formula & space group & expt. & theory & result \\
\hline
rhombohedral SrZrN₂ & R3̄m & - & r²SCAN, of the electrons alone, at long wavelengths & n 3.011; Δn 0.207 \\
orthorhombic CsLiHfSe₃ & Cmcm & - & r²SCAN, of the electrons alone, at long wavelengths & n 2.475; Δn 0.593 \\
monoclinic LuAu₂ScO₄ & P2/m & - & r²SCAN, of the electrons alone, at long wavelengths & n 2.452; Δn 0.204 \\
monoclinic KB₂F₇ & C2 & - & r²SCAN, of the electrons alone, at long wavelengths & n 1.304; Δn 0.018 \\
rhombohedral IO₃ & R3̄ & - & r²SCAN, of the electrons alone, at long wavelengths & n 2.710; Δn 0.162 \\
tetragonal ZrO(C₄O₄) & P4/m & - & r²SCAN, of the electrons alone, at long wavelengths & n 1.876; Δn 0.225 \\
monoclinic Cs₂W₂O₇ & P2₁/c & - & r²SCAN, of the electrons alone, at long wavelengths & n 1.820; Δn 0.116 \\
Cs2NaAsO4 & P21/m & - & r²SCAN, of the electrons alone, at long wavelengths & n 1.659; Δn 0.014 \\
monoclinic La₂InGaO₆ & P2₁/c & - & r²SCAN, of the electrons alone, at long wavelengths & n 2.130; Δn 0.031 \\
marcasite-type RuTe₂ & - & - & r²SCAN, of the electrons alone, at long wavelengths & n 4.208; Δn 0.434 \\
monoclinic Cu₂P₂SeS & Cc & - & r²SCAN, of the electrons alone & n 3.470; Δn 0.312 \\
hexagonal Li₃NbO₄ & P6₃mc & - & r²SCAN, of the electrons alone, at long wavelengths & n 1.743; Δn 0.071 \\
tetragonal MgMoO₄ & I4₁/amd & MgMoO4 (C2/m): refractive index = 1.82 (powder, at 589 nm, least principal value, grain immersion in white light) & r²SCAN, of the electrons alone, at long wavelengths & n 1.839; Δn 0.042 \\
trigonal LuTiNbO₆ & P3 & - & r²SCAN, of the electrons alone, at long wavelengths & n 2.205; Δn 0.312 \\
Hf(CN2)2 & Pbcn & - & r²SCAN, of the electrons alone, at long wavelengths & n 2.027; Δn 0.590 \\
Na2Al2O(BO3)2 & P-31c & - & r²SCAN, of the electrons alone, at long wavelengths & n 1.546; Δn 0.078 \\
monoclinic TlAsTe₂ & Cc & - & r²SCAN, of the electrons alone, at long wavelengths & n 3.540; Δn 0.540 \\
orthorhombic Na₂Te₄O₁₁ & Imm2 & - & r²SCAN, of the electrons alone, at long wavelengths & n 2.039; Δn 0.052 \\
orthorhombic Na₂AgAlP₂ & Ibam & - & r²SCAN, of the electrons alone & n 2.751 \\
tetragonal LiBeP & P4/nmm & - & r²SCAN, of the electrons alone, at long wavelengths & n 2.736; Δn 0.301 \\
tetragonal TeO₂ & P4̄2₁m & TeO2 (P41212): refractive index = 2.35; TeO2 (tellurite, Pbca): size of the birefringence = 0.35 (single crystal, at 671 nm) & r²SCAN, of the electrons alone, at long wavelengths & n 2.000; Δn 0.441 \\
tetragonal NaV₂ReO₉ & P4/n & - & r²SCAN, of the electrons alone, at long wavelengths & n 1.908; Δn 0.302 \\
orthorhombic TiGeO₄ & Pmn2₁ & - & r²SCAN, of the electrons alone, at long wavelengths & n 2.319; Δn 0.246 \\
Rb2Sr(CO3)2 & R-3m & - & r²SCAN, of the electrons alone, at long wavelengths & n 1.572; Δn 0.152 \\
orthorhombic NaLi₂BrCl₂ & Cmc2₁ & - & r²SCAN, of the electrons alone, at long wavelengths & n 1.546; Δn 0.016 \\
tetragonal Ga₄SiP₂S & I4̄ & - & r²SCAN, of the electrons alone, at long wavelengths & n 3.121; Δn 0.008 \\
Pb2Sc2O5 & Pbam & - & r²SCAN, of the electrons alone, at long wavelengths & n 2.370; Δn 0.040 \\
AgRhS2 & P21/m & - & r²SCAN, of the electrons alone, at long wavelengths & n 3.475; Δn 0.134 \\
rhombohedral La₂CBr₂ & R3̄m & - & r²SCAN, of the electrons alone, at long wavelengths & n 2.671; Δn 0.765 \\
PdZr3S6 & P31m & - & r²SCAN, of the electrons alone, at long wavelengths & n 3.264; Δn 0.541 \\
LiBF4 & Pmn21 & - & r²SCAN, of the electrons alone & n 1.366; Δn 0.005 \\
rhombohedral NaCu₃Te₂ & R3̄m & - & r²SCAN, of the electrons alone & n 3.173 \\